DFT results

Hf6N2O (P-31m)
functional: HSE06
DOS within ~0.4 eV of EF: 0.474 states/eV per atom

RuRhCoAl intermetallic (P3m1)
functional: GGA-PBEsol
V/N: 12.9 A^3/atom

ordered Ga0.5Al0.5As (P-3m1)
functional: SCAN+rVV10
calculated band-gap energy: 0.00 eV

NbNiSi (Pnma)
functional: vdW-DF-cx
DOS within ~0.4 eV of EF: 0.622 states/eV per atom

Pd6Au5Ag intermetallic (P2/m)
functional: PET-MAD-S 1.6 (machine-learned potential)
Voigt–Reuss–Hill shear modulus: 39.17 GPa
Young's modulus (Voigt–Reuss–Hill average): 107.4 GPa
Poisson's ratio (Voigt–Reuss–Hill average): 0.371
aggregate compressional wave velocity VP: 3.598 km s⁻¹
transverse sound velocity vt of the polycrystalline aggregate: 1.631 km s⁻¹
elastic Debye temperature θD: 216.1 K

RuRh7 intermetallic (Fm-3m)
functional: SCAN
DOS within ~0.4 eV of EF: 1.235 states/eV per atom

wurtzite-stannite Cu2ZnGeS4, substitutional vanadium on the Cu site, 1 out of 8
functional: r2SCAN+D3(BJ)-ATM
net spin magnetic moment per cell: 3.926 μB
maximum atom-resolved spin moment: 2.474 μB

calcium platinum phosphide (Ca2PtP) (Amm2), (010)-oriented surface, 4.3-Å-thick slab
functional: r2SCAN+SOC
remark: doubtful: it includes the strain energy of another functional's geometry
E_surf: 0.84 J m⁻²

(001)-oriented inverse perovskite Ba3SiO surface, 7.4-Å-thick slab
functional: HISS
calculated band-gap energy: 0.40 eV
experimental value: bulk Ba3SiO (orthorhombic inverse perovskite, Pnma): band gap 0.62 eV (ceramic, 300 K, diffuse reflectance)

Ni4Al intermetallic (Imma)
functional: GGA-PBEsol
V/N: 10.9 A^3/atom

chalcopyrite AgInS2 (I-42d), substitutional Cu on the Ag site (CuAg), 1 out of 8
functional: HSE06
remark: doubtful: it includes the strain energy of another functional's geometry
energy of substitution: -0.15 eV

niobium rhenium sulfide (NbReS4) (P-1)
functional: r2SCAN+D3(BJ)
DOS within ~0.4 eV of EF: 0.310 states/eV per atom